First-principles data

Task: estimate the r2SCAN result for Hf₂ZrFe₄Ge₄ [Immm, No. 71].
Answer: near-Fermi-level density of states (DOS, window half-width ≈ 0.4 eV) 0.531 states/eV per atom, spin polarisation near the Fermi level -36.40 % and maximum site-projected spin moment 2.487 Bohr magnetons

Task: estimate the HSE06+D3(BJ) result for C₁₀H₆O₆ [C2/c, No. 15].
Answer: computed VBM–CBM gap 3.27 eV

Q: What does GAM give for TiV₃C₃ [R3m, No. 160] ((0001)-plane biaxial strain: +3%, cell clamped out of plane)?
A: The computed VBM–CBM gap is 0.00 eV.

Q: What does GW (G0W0 from HSE06) give for Ba₃SnO₅ [P4̄3m, No. 215]?
A: The computed VBM–CBM gap is 3.21 eV.

Task: estimate the PBEsol+DMFT result for NbCr₂Se₅S [Cm, No. 8].
Answer: maximum dynamically screened moment of a d shell in the paramagnetic state 2.775 Bohr magnetons and max. instantaneous d moment 3.111 Bohr magnetons

Task: estimate the SevenNet-0 (machine-learned potential) result for CoPt₅Zn₄ [P4/mmm, No. 123] (biaxial ε∥ = +0.5%, (001) plane).
Answer: strain energy Es 0.313 meV/atom and mean in-plane stress σ∥ (positive = tensile) 0.652 GPa

Task: estimate the r2SCAN result for Rb4PtAs2 [R-3m] (at 1.5 GPa).
Answer: lattice parameter a 5.721 Å, c-axis length 27.48 Å, mass density 4.393 g/cm3, average nearest-neighbor distance ⟨dNN⟩ 2.963 Å, shortest Pt–neighbor distance in the first coordination shell 2.333 Å and longest Pt–neighbour distance in the first coordination sphere 2.333 Å

Q: What does r2SCAN give for CaAuGa₆ [P4/mmm, No. 123] (at a pressure of 20 GPa)?
A: The lattice parameter a is 3.937 Å, the c-axis length is 8.294 Å, the mass density is 8.467 g/cm3, the average nearest-neighbor distance ⟨dNN⟩ is 2.482 Å, the shortest Ca–neighbor distance in the first coordination shell is 3.011 Å and the longest Ca–neighbour distance in the first coordination sphere is 3.245 Å.

Q: What does MACE-MPA-0 (machine-learned potential) give for Ba₄CoAu [C2/m, No. 12]?
A: The bulk elastic modulus is 12 GPa.

Task: estimate the RPA@r2SCAN result for La₂Cr₂C₃ [C2/m, No. 12].
Answer: E_form -0.22 eV atom⁻¹

Q: What does optB88-vdW give for PdGe4 [P3121] (remark: doubtful: the average over energy may be far from the value at the Fermi level itself, and can even change the other way)?
A: The near-Fermi-level density of states (DOS, window half-width ≈ 0.4 eV) is 0.341 states/eV per atom.

Q: What does HSE06 give for Sr₂CrNbO₆ [C2/m, No. 12] (opposite spins on successive (110) layers)?
A: The computed VBM–CBM gap is 3.74 eV.
Measurements on Sr2CrNbO6 (Fm-3m) find a band gap of 2.36 eV (diffuse reflectance).

Q: What does PBEsol give for CdSc₂SiO₆ [R3, No. 146] (remark: doubtful)?
A: The hole effective mass mh* harmonically averaged over directions is 3.390 m₀.

Q: What does PBEsol give for SrMgCdSi₂ [P4₂/mmc, No. 131]?
A: The E_form is -0.32 eV atom⁻¹.

Q: What does HSEsol give for Ta2AlC [P63/mmc] (at 15 GPa)?
A: The volume per atom is 13.2 A^3/atom.

Task: estimate the EAM (force field) result for TaPt [Pm3̄m, No. 221] (remark: doubtful: the cell is unstable against strain in DFT).
Answer: aggregate compressional wave velocity VP 3.804 km/s, polycrystalline transverse sound velocity 1.620 km/s and Debye temperature from elastic constants 209.7 K

Q: What does PBEsol give for Na2TiWN4 [I-4]?
A: The elastic stiffness coefficient c33 is 92.30 GPa, the elastic stiffness coefficient c44 is 45.00 GPa, the Poisson's ratio (Voigt–Reuss–Hill average) is 0.284, the aggregate compressional wave velocity VP is 5.011 km/s, the polycrystalline transverse sound velocity is 2.752 km/s and the Debye temperature from elastic constants is 373.0 K.

Q: What does r2SCAN+D3(BJ) give for C22H24S2 [P-1] (at 3 GPa)?
A: The volume per atom is 7.8 A^3/atom.
When C22H24S2 (P-1) at ambient pressure is measured, the volume is 9.79 Å³/atom (300 K, diffraction).

Task: estimate the optB88-vdW result for Re3Ge [I4/mmm] (remark: doubtful: it includes the strain energy of another functional's geometry).
Answer: E_form 0.48 eV atom⁻¹

Q: What does r2SCAN give for Mg₂LaBiO₆ [R3, No. 146]?
A: The E_form is -2.50 eV atom⁻¹.

Q: What does RS-DDH give for ScWN₃ [Pmc2₁, No. 26]?
A: The computed VBM–CBM gap is 1.99 eV.

Task: estimate the r2SCAN result for GeSi4C2 [R3m] (+0.5% biaxial strain in the (0001) plane).
Answer: volume per atom 14.5 A^3/atom

Task: estimate the LDA result for Ce2CuO4 [I4/mmm].
Answer: near-Fermi-level density of states (DOS, window half-width ≈ 0.2 eV) 1.714 states/eV per atom, spin polarisation near the Fermi level 69.04 % and maximum site-projected spin moment 0.488 Bohr magnetons

Q: What does PBEsol give for Ru6Zn5P [Immm]?
A: The lowest q = 0 optical phonon frequency ν_opt (minus sign if imaginary) is 47.79 cm-1.